DFT results

Q: What does PBEsol give for BaSrRu2O6 (Amm2)?
A: The DOS near EF (about ±0.2 eV) is 0.608 states/eV per atom.

Experiment gives SiC (R3m) a volume of 10.36 Å³/atom (diffraction).
Q: What does optB86b-vdW give for hexagonal SiC (P-6m2)?
A: The cell volume per atom is 9.1 Å3/atom.

Task: estimate the PBEsol result for rhombohedral SrMgF4 (R-3m) (remark: without LO-TO splitting).
Answer: top zone-centre optical mode 389 cm-1

Task: estimate the LDA result for a sheet of GaS.
Answer: electron affinity 4.23 eV